Computed values

1. CaFCl (P6₃/mmc, no. 194), (112̄0) surface plane, 9.8 Å thick: DFT (PBEsol) electron affinity 1.50 eV
2. CoPdSi (P-62m), As substituting for Si (next to 6 Co and 3 Pd), 1 in 9: DFT (PBEsol) density of states within about 0.4 eV of the Fermi level 0.802 states/eV per atom, spin polarisation near the Fermi level -28.78 %, largest spin moment on one atom 0.602 μB
3. ordered GeS₀.₅Te₀.₅ (P2₁/m, no. 11): HSE06 hybrid DFT theoretical band gap 0.56 eV
4. ordered Cd₀.₅Zn₀.₅Se (R3m, no. 160), (112̄0) surface plane, 8.3 Å thick: r2SCAN meta-GGA theoretical band gap 2.04 eV [lab value: bulk Cd0.5Zn0.5Se (alloy, F-43m): band gap = 2.1 eV (experimental value quoted from Adachi's 2009 compilation)]
5. TiIrSi₂ (P2₁/m, no. 11), (010) surface plane, 6.0 Å thick: PET-MAD-S 1.6 (machine-learned potential) surface energy 1.53 J/m²
6. SnGeCr₂Te₆, two-dimensional crystal: PET-OMat-S (machine-learned potential) (remark: doubtful: the cell and its end members may not have kept one structure) energy of mixing from GeCrTe3 and SnCrTe3 as such sheets 3.600 meV/atom
7. HfTiS4 (Pc): HSE06 hybrid DFT theoretical widest gap near the Fermi level 1.338 eV, theoretical gap between filled and empty levels 1.338 eV
8. MoReS₄ (Cm, no. 8), two-dimensional crystal, thickness 1 layer: vdW-DF-cx formation energy -0.71 eV per atom
9. YGe₂SbTe₅ (P3m1, no. 156), Pb-on-Sb substitution (PbSb), 14.3% Pb doping: rVV10 lattice constant a 4.343 Å, lattice constant c 17.60 Å, mean distance from the doped site to its 6 nearest neighbours 3.262 Å, change in volume per atom 0.685 %
10. BeGa₂Ti₃ (P3̄m1, no. 164): DFT (PBE) (remark: doubtful: it includes the strain energy of another functional's geometry) formation energy -0.24 eV per atom
11. ordered In₀.₅Al₀.₅Sb (R3m, no. 160), Cd-on-In substitution (CdIn), substituted fraction x = 1/7: DFT (PBEsol) lattice constant a 4.461 Å, lattice constant c 21.99 Å, mean distance from the doped site to its 4 nearest neighbours 2.753 Å, change in volume per atom -0.471 %
12. Si3As2P, sheet: r2SCAN+D3(BJ) ionization potential 5.62 eV
13. Hf₃TiSi₂C₆ (P31m, no. 157): AM05 mean electron effective mass 0.35 electron masses
14. SnGeSi (P3m1, no. 156), Al-on-Ge substitution (AlGe) (next to 3 Ge and 1 Si), substituted fraction x = 1/12: B3LYP (remark: doubtful) net spin moment of the cell 0.000 μB, largest spin moment on one atom 0.000 μB
15. Sc₂GaAlO₆ (R3, no. 146): WC (remark: doubtful: it includes the strain energy of another functional's geometry) energy of mixing from Sc3AlO6 and Ga3AlO6 in the R3 structure 8.954 meV/atom
16. L12 Fe₃Ni: DFT-LDA density of states within about 0.2 eV of the Fermi level 1.702 states/eV per atom, mean Fermi velocity 2.226 10⁵ m/s, spin polarisation near the Fermi level 31.11 %, largest spin moment on one atom 1.648 μB
17. indium metal, thin film exposing the (0001) face, thickness ~8 Å, Al replacing the outermost In atoms: DFT (PBEsol) work function 4.44 eV
18. MoSTe, two-dimensional crystal: HSE06 hybrid DFT theoretical widest gap near the Fermi level 1.696 eV, theoretical gap between filled and empty levels 1.696 eV
19. SiO2 (P6222): DFT (PBEsol) formation energy -2.87 eV per atom [lab value: SiO2 (cristobalite): formation enthalpy = -909.5 kJ/mol (298 K)]
20. Ti₂CN (P4/mmm, no. 123): DFT-LDA density of states within about 0.4 eV of the Fermi level 0.309 states/eV per atom
21. bcc elemental iron (Im3̄m, no. 229), (001) surface plane, 18.5 Å thick: DFT (PBE) mean distance to the nearest neighbour 2.447 Å, distance between the film's outermost nuclei 17.03 Å, shortest distance between two atoms 2.437 Å
22. WVS3Se (P3m1), Bi substituting for V, 1 in 4: HSE03 net spin moment of the cell 4.129 μB, largest spin moment on one atom 1.259 μB
23. NaMgBO3 (C2/c), Ge substituting for B, 25% Ge: r2SCAN meta-GGA theoretical widest gap near the Fermi level 2.830 eV, theoretical gap between filled and empty levels 1.025 eV
24. Ga4SeS3 (P3m1), As substituting for Se, under -2.4% of biaxial strain in the (0001) plane, 1 in 4: PET-OMat-S+D3(BJ) (machine-learned potential) substitution energy 1.56 eV